DFT results

- Ga2SrP2 in P6_3/mmc: vdW-DF-C09 volume 22.3 Å³ per atom
- NbWTe4 in Pmn21, +2.4% biaxial strain in the (100) plane: PBE+D3(BJ) volume 25.7 Å³ per atom
- hcp Pd in P63/mmc: GFN1-xTB (tight binding) volume 15.9 Å³ per atom [experimental value: Pd (Fm-3m): volume = 14.75 Å³/atom (diffraction)]
- YNa2S2F in Cmmm: r²SCAN volume 21.8 Å³ per atom
- ScCuF4 in Cmmm, at 1 GPa: CHGNet 0.3.0 (machine-learned potential) volume 13.7 Å³ per atom
- Ni3MnK4F12 in R-3m: PBE+U volume 14.8 Å³ per atom
- Al2LuYO6 in I-42m: MACE-MPA-0 (machine-learned potential) volume 10.1 Å³ per atom
- ZnS in P6_222: PBEsol volume 17.4 Å³ per atom [experimental value: ZnS (16-layer polytype, P63mc): volume = 19.78 Å³/atom (diffraction)]
- GaIn2BN4 in Cm, at 4 GPa: PBEsol volume 11.7 Å³ per atom
- PbGe2Si2 in R3m, at 1 GPa: MACE-MPA-0 (machine-learned potential) volume 24.9 Å³ per atom
- La7Ni3 in P63mc, -1% biaxial strain in the (10-10) plane: PBE volume 28.5 Å³ per atom [experimental value: unstrained La7Ni3 (P63mc): volume = 28.83 Å³/atom (diffraction)]
- Zn4SSe3 in P3m1: AM05 volume 22.3 Å³ per atom
- hexagonal CrSi2, +1.2% uniaxial strain along [0001]: PET-MAD-S 1.6 (machine-learned potential) volume 11.7 Å³ per atom [experimental value: unstrained CrSi2 (P6422): volume = 12.02 Å³/atom (diffraction)]
- SnSi5C6 in P3m1: PBE volume 11.4 Å³ per atom
- Al2TaTi in Pmmm, at 3 GPa: SevenNet-l3i5 (machine-learned potential) volume 16.2 Å³ per atom
- chalcopyrite SnCdP2 in I-42d: PBE volume 26.6 Å³ per atom
- BaSi in Cmcm, at 0.5 GPa: PBE volume 31.4 Å³ per atom [experimental value: BaSi (Cmcm) at ambient pressure: volume = 30.97 Å³/atom (diffraction)]
- PtPd2NiSi4 in Pm: PBEsol volume 14.0 Å³ per atom
- Al5Ti3 in Pmmm, +2% uniaxial strain along [100]: SevenNet-l3i5 (machine-learned potential) volume 16.1 Å³ per atom
- ordered Si0.5Ge0.5 in Pmma: PBEsol volume 21.4 Å³ per atom
- delta2-MoN: LDA volume 9.7 Å³ per atom [experimental value: MoN (P63mc): volume = 10.01 Å³/atom (diffraction)]
- ordered W0.5Mo0.5Te2 in Cm, at 1 GPa: PET-OMat-S+D3(BJ) (machine-learned potential) volume 23.9 Å³ per atom
- RuWS4 in P2_1/c, at 5 GPa: PBEsol volume 15.3 Å³ per atom
- AgTl2AsI6 in Fm-3m, at 2 GPa: PET-OMAD-S (machine-learned potential) volume 34.4 Å³ per atom